DFT results

According to DFT (r2SCAN), orthorhombic copper indium disulfide (space group Pna21) has an E_form of -0.65 eV/atom. Measurements on CuInS2 (I-42d) find a formation enthalpy of -0.574 eV per atom (give or take 0.034, from 902 to 1,110 K, by Knudsen-cell mass spectrometry).

According to DFT (PBEsol), tetragonal ordered Sr0.5Ca0.5Pb2SnTe4 (space group I4/mmm) has an electron band mass of 0.13 m₀.

According to DFT (r2SCAN), a Sc-for-Y substitution in hexagonal AlZnCuY3Mg3 (space group P-6) (1 in 9) has a ΔE_sub of 0.31 eV.

According to DFT (PBEsol), hexagonal Co3Rh2 (space group P-6m2) has an E_form of 0.08 eV/atom.

According to r²SCAN+SOC, Cu3Au-type Ir3V (remark: doubtful: it includes the strain energy of another functional's geometry) has an E_form of -0.53 eV/atom.

According to DFT (r2SCAN), monoclinic PbInTlHgBr4 (space group Cm) has an average nearest-neighbor distance around Tl (CN = 8) of 3.404 Å and an average nearest-neighbor distance around In (CN = 8) of 3.356 Å.

According to AM05, a Ga-for-Si substitution (site 3 of 5) in trigonal Ge2Si5C (space group P3m1) (20% Ga) has a density of electronic states g(E) within roughly 0.4 eV on either side of the Fermi level of 0.159 states/eV per atom.

At the DFT (r2SCAN) level, an isolated sheet of monoclinic NiPd3Se8 (space group C2/m) (1 layer) shows a conduction band minimum below the vacuum level of 4.93 eV.

According to DFT (PBEsol), a (110)-oriented surface of cubic PdRuYLa (space group F-43m) (9.9 Å film) has an E_surf of 1.07 J/m^2.

At the MS-PBEl level, a neutral native As interstitial in tetragonal ordered Ca4As2.5P0.5 (space group I-4) (28-atom cell, from the pure elements) (remark: doubtful: it includes the strain energy of another functional's geometry) shows a formation energy of 0.24 eV.

At the DFT (PBEsol) level, a Lu-for-W substitution in wolframite-type magnesium wolframate (space group P2/c) (1 in 8) (remark: doubtful: two programs disagree under PBEsol) shows a ΔE_sub of 4.57 eV.

At the DFT (PBEsol) level, the (100) surface of Nb2Ni (space group I4/mcm) (6.2 Å film) shows a calculated E_g of 0.00 eV.